- Mg3PdCo8 [P-4m2, #115]: SevenNet-l3i5 (machine-learned potential) (remark: without LO-TO splitting) top optical phonon 318 cm-1
- Sc2LuAlO6 [R3, #146]: SevenNet-l3i5 (machine-learned potential) (remark: without LO-TO splitting) top optical phonon 646 cm-1
- HfZrSe4 [I-4m2, #119]: PBE (remark: without LO-TO splitting) top optical phonon 199 cm-1
- InAlO3 [R3c, #161]: PBE (remark: without LO-TO splitting) top optical phonon 661 cm-1
- wurtzite CdSe [P6_3mc, #186]: TPSS (remark: without LO-TO splitting) top optical phonon 174 cm-1
- Ag12Sn3Sb [Pmm2, #25]: PET-OMat-S (machine-learned potential) (remark: without LO-TO splitting) top optical phonon 137 cm-1
- beta-GaN: r2SCAN (remark: without LO-TO splitting) top optical phonon 546 cm-1; vs experimental value: highest zone-centre phonon 552 cm⁻¹
- ScGa2N3 [Imm2]: r2SCAN (remark: without LO-TO splitting) top optical phonon 647 cm-1